Cu4Al3 [#166]
functional: EAM (force field)
V/N: 14 Å³/atom

WGeSi [#107]
functional: GGA-PBEsol
V/N: 14 Å³/atom

ordered CdS0.2Te0.8 [#160]
functional: GGA-PBE
V/N: 34 Å³/atom

MgGeSi2N4 [#82]
functional: r2SCAN+SOC
V/N: 11 Å³/atom

thortveitite-type scandium pyrogermanate
functional: SevenNet-l3i5 (machine-learned potential)
V/N: 13 Å³/atom

elemental silver (Ag)
functional: GGA-PBEsol
V/N: 17 Å³/atom
experiment: volume 16.87 Å³/atom (diffraction)

SrZn3Cu2 [#191]
functional: PET-OMAD-S (machine-learned potential)
V/N: 17 Å³/atom

AsP2N5 [#8]
functional: SevenNet-0 (machine-learned potential)
V/N: 10 Å³/atom